Computed values

Calculations on Ca₈Bi₄SO (space group Cmmm) with MACE-MPA-0 (machine-learned potential) yield a B_0 of 39 GPa.
With DFT-PBEsol, we obtain for Cd₅S₂Se₂Te (space group I-4m2) a B_0 of 53 GPa.
With DFT-PBE, we obtain for Ga4Sb3As (space group P-43m) a B_0 of 48 GPa.
With MACE-MPA-0 (machine-learned potential), we obtain for the gadolinium silver sulfide GdAgS₂ (space group R3m) a B_0 of 37 GPa.
With PET-OMat-S (machine-learned potential), we obtain for intermetallic TaRuNiAl (space group P4mm) a B_0 of 192 GPa.
With SevenNet-0+D3(BJ) (machine-learned potential), we obtain for BiSbTe₃ (space group Cm) a B_0 of 41 GPa.
Calculations on Zn2Hg2S3Se (space group Pmm2) with Stillinger-Weber (force field) yield a B_0 of 70 GPa.
With EAM (force field), we obtain for intermetallic Fe₅PtNi₄ (space group P2/m) a B_0 of 149 GPa.
With PET-OMAD-S (machine-learned potential), we obtain for Cd2Zn2Se3Te (space group Cm) a B_0 of 51 GPa.
With PET-OMAD-S (machine-learned potential), we obtain for the bismuth zinc cadmium sulfide Bi₄ZnCdS₈ (space group I-4) a B_0 of 51 GPa.
With DFT-PBE, we obtain for Sn₅SiGe₆ (space group P31m) a B_0 of 49 GPa.
Calculations on Ge₅Si₇ (space group Cm) with DFT-PBEsol yield a B_0 of 84 GPa.
With DFT-PBE, we obtain for 3C-Ag a B_0 of 91 GPa. Experimentally, it has a bulk modulus of 104 GPa (single crystal, 300 K, ultrasonic pulse-echo).
Calculations on MgPdPt₂N₃F₃ (space group Pm) with PET-MAD-S 1.6 (machine-learned potential) yield a B_0 of 90 GPa.
Calculations on the indium gallium aluminum antimonide InGa₄AlSb₆ (space group Pm) with SevenNet-0 (machine-learned potential) yield a B_0 of 41 GPa.
With PET-OMat-S (machine-learned potential), we obtain for intermetallic FeRu₃ (space group Pm-3m) a B_0 of 219 GPa.
Calculations on Si₄GeC₃ (space group P-43m) with PET-OMat-S (machine-learned potential) yield a B_0 of 155 GPa.
With DFT-PBEsol, we obtain for AlIn3 (space group Pm-3m) a B_0 of 49 GPa.
Calculations on Co (space group Fm-3m) with optB88-vdW yield a B_0 of 216 GPa. As measured, it has a bulk modulus of 182 GPa (300 K).
With PET-OMat-S (machine-learned potential), we obtain for InGaB₆Sb₈ (space group Amm2) a B_0 of 75 GPa.
Calculations on the yttrium tantalum niobium oxide Y₂TaNbO₈ (space group P1) with DFT-PBE yield a B_0 of 145 GPa.
Calculations on BiSbSeS₂ (space group R3m) with PET-OMat-S+D3(BJ) (machine-learned potential) yield a B_0 of 35 GPa.
Calculations on TiSnO4 (space group I-4m2) with DFT-PBE yield a B_0 of 165 GPa.
With DFT-PBEsol, we obtain for the lutetium scandium nickel antimonide LuScNi₂Sb₂ (space group R3m) a B_0 of 111 GPa.